First-principles data

| Crystal | Symmetry | System | Theory | Remark | Result | lab value |
|---|---|---|---|---|---|---|
| Al2GaAs3 | P3m1 | - | HSE06@PBE | - | theoretical band gap Eg 1.90 eV | - |
| TeSe | Imma | - | BLYP | doubtful: it includes the strain energy of another functional's geometry | ΔHf 0.27 eV atom⁻¹ | - |
| ordered Ta1.5Nb1.5C2N | Pm | - | PET-OMAD-S (machine-learned potential) | - | volume 11.7 A^3/atom | - |
| Nb2TaHf3C6 | P-3m1 | ε_biax = -1.2% in the (11-20) plane | DFT (PBE) | - | theoretical band gap Eg 0.00 eV | - |
| NiPd2PtSi4 | Pm | ε_biax = +1.5% in the (001) plane | DFT (PBEsol) | - | unit-cell edge length a 5.525 angstrom; b lattice parameter 3.517 angstrom; c-axis lattice parameter 5.840 angstrom; mass density 8.473 g/cm^3; mean nearest-neighbour distance 2.375 angstrom; shortest Ni–neighbor distance in the first coordination shell 2.344 angstrom | - |
| WPtSi | P-62m | at a pressure of 3 GPa | DFT (PBEsol) | - | unit-cell edge length a 6.744 angstrom; c-axis lattice parameter 3.295 angstrom; mass density 15.62 g/cm^3; mean nearest-neighbour distance 2.524 angstrom; mean distance between the tungsten site and the 4 closest atoms 2.471 angstrom | - |
| HgCl (dimercury dichloride) | Pm-3m | - | r2SCAN+D3(BJ) | - | volume 23.0 A^3/atom | HgCl (I4/mmm): volume 27.35 Å³/atom (diffraction) |
| Hf2InY2N5 | R-3m | - | DFT (PBE) | - | ΔHf -1.39 eV atom⁻¹ | - |
| HfO2 (hafnium dioxide) | P4_2/nmc | ε_biax = -3% in the (001) plane | DFT (PBE) | - | unit-cell edge length a 3.481 angstrom; c-axis lattice parameter 5.309 angstrom; mass density 10.87 g/cm^3; mean nearest-neighbour distance 2.033 angstrom; shortest Hf–neighbor distance in the first coordination shell 2.033 angstrom; maximum first-shell Hf–neighbour separation r_max 2.033 angstrom | unstrained HfO2 (phase not stated): density 10.2 g/cm³ |
| In3Ag7 | P3m1 | ε_biax = -0.75% in the (0001) plane | PBE+D3(BJ) | - | unit-cell edge length a 2.969 angstrom; c-axis lattice parameter 24.78 angstrom; mass density 9.655 g/cm^3; mean nearest-neighbour distance 2.909 angstrom; shortest In–neighbor distance in the first coordination shell 2.969 angstrom; maximum first-shell In–neighbour separation r_max 3.071 angstrom | - |
| ReMo2WS8 | Pmm2 | uniaxial [010] strain of +2.4%, laterally clamped | r2SCAN meta-GGA | - | D(E) averaged from about 0.4 eV below to about 0.4 eV above EF 0.224 states/eV per atom | - |
| W3ZrSi2Ge2 | Pmm2 | - | PET-OMat-S (machine-learned potential) | doubtful: it relaxed to a cell whose proportions differ from the given one's by over 8% | lowest zone-center optical phonon frequency (negative if imaginary) 67.40 1/cm | - |
| ReMoS2Te2 | P3m1 | ε_biax = +0.5% in the (0001) plane | PBE+D3(BJ) | - | strain perpendicular to the (0001) plane -0.492 % | - |
| Al2CuNi2 | P3m1 | - | MACE-MPA-0 (machine-learned potential) | - | lowest zone-center optical phonon frequency (negative if imaginary) 130.0 1/cm | - |
| GaP (gallium(III) phosphide) | - | same cell size and shape as InP | PET-OMat-S (machine-learned potential) | without LO-TO splitting | highest phonon wavenumber at q = 0 (without LO–TO splitting) 256 1/cm | unstrained GaP (zinc blende, F-43m): highest zone-centre phonon 367.3 cm⁻¹ (300 K, Raman scattering) |
| zinc blende gallium(III) nitride | - | +2.4% uniaxial deformation along [001] | PET-OMAD-S (machine-learned potential) | - | lowest zone-center optical phonon frequency (negative if imaginary) 520.7 1/cm | - |
| Al3As2Sb | C222 | - | DFT (PBEsol) | - | mh* (harmonic average over directions) 0.212 m0; energy relative to the ordered I-4m2 structure -0.661 meV per atom | - |
| NbTaO5 | Cm | shear strain of +6.75% between the [100] and [010] directions | r2SCAN meta-GGA | - | theoretical minimum vertical band gap 3.215 eV | - |
| MnFePd6 | P4/mmm | - | RPBE | - | volume 15.3 A^3/atom | - |
| ordered Nb0.5Ta0.5C | P4/mmm | - | PET-MAD-S 1.6 (machine-learned potential) | - | bulk modulus B0 235 GPa | - |
| Cu5Ag2Co | P3m1 | - | PET-OMat-S (machine-learned potential) | - | volume 13.4 A^3/atom | - |
| GeSe (germanium monoselenide) | F-43m | - | PET-OMAD-S (machine-learned potential) | - | volume 29.9 A^3/atom | GeSe (Pnma): volume 22.57 Å³/atom (diffraction) |
| W3ZrSi8 | Amm2 | same cell size and shape as ZrTi3Si8 | DFT (PBEsol) | - | D(E) averaged from about 0.4 eV below to about 0.4 eV above EF 0.470 states/eV per atom | - |
| CdCl2 | R-3m | +3% biaxial strain in the (0001) plane | GLLB-SC | - | conduction-band effective mass 0.44 m0 | - |